DFT results

formula & symmetry & system & theory & remark & result & experiment \\
\hline
LaSbO3 & #11 & - & r2SCAN & - & density 6.36 g/cm³; energy above competing phases 80 meV/atom; cohesive energy 5.57 eV/atom & - \\
Sn2Sr & #164 & - & r²SCAN+rVV10 & - & bulk modulus 40 GPa & - \\
Fe2GeSi & #123 & - & PBEsol & - & net magnetic moment 0.0 μB/atom & FeSi0.5Ge0.5 (alloy, P213): saturation moment per atom 0.1 μB (polycrystal, spontaneous moment) \\
Cd8Cu16Si8TeSe24S7 (11-2) & #8 & - & r2SCAN & may be polar & surface energy 0.5 J/m2 & - \\
Hf3Ge2 & P4/mbm & elements: metals & PBEsol & - & energy of the cheapest swap of two unlike atoms 4.54 eV & - \\
InAsSe & #62 & scheme: MBD-FI, parts: layers & the tool for HSE06 with many-body dispersion & - & exfoliation energy in HSE06 without a dispersion term 0.6 meV/Å² & - \\
Cu8Sr7GeO16 & #107 & - & r²SCAN+U & - & formation energy -1.8 eV/atom & - \\
orthorhombic BeSiN2 & - & - & G0W0 from r²SCAN & - & calculated band gap by G0W0 7.40 eV & - \\
Hf3LiN4 (001) & #139 & - & the study of adsorption in HSE06+D4 (starting from r²SCAN's structures) & - & adsorption energy of H by HSE06+D4 -0.482 eV & - \\
Ni4Nb5P4 (521) & #87 & ISPIN = 1 & r2SCAN & - & surface energy 2.3 J/m2 & - \\
CuBaSF & #129 & - & HSE06 & - & calculated band gap 2.8 eV & band gap 3.2 eV (optical measurement) \\
Sr2CeO4 & Pbam & - & HSE06 & - & calculated least direct gap 4.28 eV; calculated band gap with spin-orbit coupling 4.05 eV & - \\